First-principles data

Crystal; Space group; System; Theory; Remark; Result; measured
V2Mo2C3; C2/m, No. 12; -; r2SCAN; -; "shear modulus μ 166 GPa; elastic modulus (E) 409 GPa"; -
HfRu5Cu2; P1; -; r2SCAN; the magnetic order is undecided; "maximum magnetic moment on an individual atom 0.21 Bohr magnetons; net magnetization 0.00 T; absolute DOS spin polarization at EF 1 %; energy gain of the FM state over the most stable alternative spin configuration 0.0 meV per magnetic atom"; -
Ta2SbO7; R-3; -; r2SCAN+rVV10; -; "ρ_calc 7.63 g/cm^3; energy relative to the most stable decomposition products 313 meV atom⁻¹; cohesive energy 6.29 eV/atom; electronic density of states at the Fermi level N(EF) 0.19 per eV per atom"; -
InVO4; P2_1/m, No. 11; -; DD-RSH-CAM with spin-orbit coupling; -; calculated DD-RSH-CAM minimum direct gap minus fundamental gap 0.29 eV; -
TiCrCuAl; F-43m, No. 216; -; PBEsol; -; "maximum magnetic moment on an individual atom 0.47 Bohr magnetons; net magnetization 0.12 T; absolute DOS spin polarization at EF 56 %; energy gain of the FM state over the most stable alternative spin configuration 7 meV per magnetic atom"; -
cuprite (Cu2O); -; -; r2SCAN+U+rVV10; -; "shear modulus μ 4 GPa; elastic modulus (E) 11 GPa"; shear modulus 10.35 GPa (Cu2O type, Hill average from single-crystal elastic constants, ultrasonic pulse), Young's modulus 30.1 GPa
GeS3; I2_12_12_1, No. 24; -; r2SCAN+rVV10; -; calculated smallest direct gap 1.96 eV; -
SrCaFeNbO6; Cc, No. 9; -; HSE06; -; calculated band-gap energy 2.77 eV; -
PdIn2Se4; P-3m1, No. 164; -; r2SCAN+rVV10; -; magnetic moment per atom 0.00 μ_B/atom; -
Li2CuO2; Immm, No. 71; -; r2SCAN+U; -; "maximum magnetic moment on an individual atom 0.66 Bohr magnetons; net magnetization 0.00 T; energy gain of the FM state over the most stable alternative spin configuration -3 meV per magnetic atom"; ordered moment 0.963 μB (orthorhombic Immm, single crystal, for Cu, 2 K, single-crystal neutron diffraction), saturation moment per atom 0.198 μB (single crystal, in a saturating field, 1.45 K, pulsed-field magnetization to 60 T)
NiPd2Zn; P4/mmm, No. 123; (211) facet; r2SCAN; -; surface energy σ 1.70 J/m^2; -
CuGeC; P3, No. 143; -; r2SCAN; -; "ρ_calc 5.56 g/cm^3; energy relative to the most stable decomposition products 67 meV atom⁻¹; cohesive energy 5.06 eV/atom; electronic density of states at the Fermi level N(EF) 0.12 per eV per atom"; -
BeAlZrBO6; P-1, No. 2; -; a fit to the RPA's screening (on r2SCAN's bands); -; inverse screening length 1.50 Å⁻¹; -
full-Heusler Mn2TiSi; -; double counting: fixed, bands: r2scan, kelvin: 600; r2SCAN+DMFT at 600 K with a fixed double counting, paramagnetic; -; "band gap of the paramagnetic state from DMFT 0.0 eV; maximum single-axis long-lived local moment of the paramagnetic phase from DMFT 0.68 Bohr magnetons; largest DMFT instantaneous on-site magnetic moment (z component) 1.96 Bohr magnetons"; -
Ru3Bi5; P-1, No. 2; -; r2SCAN+rVV10; -; "ρ_calc 10.09 g/cm^3; energy relative to the most stable decomposition products 65 meV atom⁻¹; cohesive energy 4.04 eV/atom; electronic density of states at the Fermi level N(EF) 0.42 per eV per atom"; -
CdGa2O2; P21/c; -; r2SCAN+rVV10; -; magnetic moment per atom 0.00 μ_B/atom; -
SrGdMnRhO6; Pc; -; r2SCAN+U; -; formation energy per atom -2.47 eV/atom; -
GaBAs2; I-42d, No. 122; -; r2SCAN; -; formation energy per atom -0.17 eV/atom; -
BiCrBPTe6; R3, No. 146; -; r2SCAN+rVV10; -; "ρ_calc 6.12 g/cm^3; energy relative to the most stable decomposition products 95 meV atom⁻¹; cohesive energy 3.30 eV/atom"; -
Ga2Ge; Amm2, No. 38; -; r2SCAN; -; atomic volume 21.7 Å3/atom; -
Nb5Si3; I4/mcm, No. 140; -; PBEsol+DMFT at 600 K with a fixed double counting, paramagnetic; -; "band gap of the paramagnetic state from DMFT 0.0 eV; DMFT mass enhancement 1.09; DMFT Sommerfeld coefficient Cel/T per formula unit 8.2 mJ/(mol K²); largest DMFT instantaneous on-site magnetic moment (z component) 1.72 Bohr magnetons; maximum single-axis long-lived local moment of the paramagnetic phase from DMFT 0.06 Bohr magnetons"; band gap 0 eV (metallic, no gap)
SnGeO; Cmcm, No. 63; -; r2SCAN+rVV10; -; formation energy per atom -0.91 eV/atom; -
Ni2ZrO4; P4/mmm, No. 123; -; r2SCAN+U; -; formation energy per atom -2.03 eV/atom; -
wadsleyite (Mg2SiO4); Imma; -; r2SCAN; -; "shear modulus μ 115 GPa; elastic modulus (E) 283 GPa"; "shear modulus 114 GPa (wadsleyite); Mg2SiO4 (orthorhombic, Pnma): Young's modulus 201 GPa (293 K, polycrystal average from single-crystal data)"